Calculated properties

Compound  Symmetry  System  Functional  Remark  Result  lab value
sodium antimonite  C2/c, no. 15  -  LAK  -  calculated Eg^dir 1.968 eV  -
Zn2PdTi  F-43m, no. 216  -  DFT (r2SCAN)  -  calculated band gap Eg 0.00 eV  -
nickel disilicide  Cmce, no. 64  -  DFT (r2SCAN)  -  V/N 12.6 Å³ per atom  NiSi2 (Fm-3m): volume 13.17 Å³/atom (diffraction)
RhLiKRbH6  P3m1, no. 156  -  PET-OMAD-S (machine-learned potential)  without LO-TO splitting  ω_max(Γ) 1851 1/cm  -
W4Ta  R-3m, no. 166  +2% biaxial strain in the (11-20) plane  hybrid DFT (HSE06)  -  V/N 16.5 Å³ per atom  -
Ga2AlInSc2N6  Pm, no. 6  -  G0W0+BSE  -  index of refraction n at a wavelength of 589 nm accounting for electron-hole attraction 2.933  -
ordered CdS0.25Se0.25Te0.5  R3m, no. 160  +0.5% biaxial strain in the (0001) plane  hybrid DFT (HSE06)  -  calculated band gap Eg 0.94 eV  -
MgLiTeI  R3m, no. 160  -  DFT-PBEsol  doubtful  hole effective mass (harmonic mean over directions) 0.480 m0  -
Mo4WRu  P4/mmm  -  MACE-MPA-0 (machine-learned potential)  -  single-crystal elastic constant C44 86.21 GPa; Hill-averaged Poisson ratio 0.369; polycrystalline P-wave velocity 5.784 km s⁻¹; transverse sound velocity vt of the polycrystalline aggregate 2.634 km s⁻¹; elastic Debye temperature θD 354.7 K  -
PdAgTa  Ama2, no. 40  -  HISS  -  calculated band gap Eg 0.00 eV  -
Mn3Pt  P63/mmc  on the lattice of Mn3Pb  PBEsol+DMFT  -  calculated band gap Eg 0.00 eV  unstrained Mn3Pt (cubic L1_2, Pm-3m): band gap 0 eV (metallic, no gap)
Sn2AuPd2  C2/m, no. 12  -  MACE-MPA-0 (machine-learned potential)  -  V/N 20.4 Å³ per atom  -
cadmium telluride  P4_2/mnm, no. 136  -  DFT-PBEsol  -  calculated band gap Eg 0.78 eV  CdTe (cubic, F-43m): band gap 1.45 eV
magnesium metastannate  C2/m, no. 12  -  SCAN  doubtful: it includes the strain energy of another functional's geometry  formation energy -2.28 eV per atom  -
PdAu  P3m1, no. 156  -  WC  -  DOS near EF (about ±0.2 eV) 1.072 states/eV per atom; average electron speed at the Fermi level 3.186 10⁵ m/s  -
Ga6P2As3Sb  P-4m2, no. 115  -  DFT-PBEsol  -  lowest ω_opt(Γ) (< 0 if imaginary) 45.44 1/cm  -
MnSr2O2Cl2  I4/mmm, no. 139  +1.6% uniaxial strain along [001]  DFT (r2SCAN)  -  lowest ω_opt(Γ) (< 0 if imaginary) 87.63 1/cm  -
VSe2  P63/mmc  on the lattice of VS2  HSE06+D3(BJ)  -  lowest ω_opt(Γ) (< 0 if imaginary) 53.08 1/cm  -
AlInScZr  I4/mmm, no. 139  -  hybrid DFT (HSE06)  -  formation energy -0.46 eV per atom  -
Al3PN2  P3m1, no. 156  -  DFT-PBEsol  -  bulk modulus K 128 GPa  -
zincblende magnesium selenide  -  -  PBEsol+D3  -  calculated Eg^dir 2.719 eV  band gap 4.05 eV (zinc blende, 300 K)
MoV2TaC4  R3m  -  DFT (r2SCAN)  -  volumetric mass density 8.980 g/cm³; average nearest-neighbor distance ⟨dNN⟩ 2.128 angstrom; unit-cell parameter a 3.042 angstrom; unit-cell parameter c 29.55 angstrom; average distance from the Mo site to its 6 nearest neighbors 2.177 angstrom  -
Fr2AsOCl4F  I4mm, no. 107  -2.4% uniaxial strain along [001]  DFT-PBEsol  -  V/N 28.4 Å³ per atom  -
CuNiSb2  P-3m1, no. 164  -1% biaxial strain in the (11-20) plane  optB88-vdW  -  DOS near EF (about ±0.2 eV) 0.378 states/eV per atom; average electron speed at the Fermi level 7.392 10⁵ m/s  -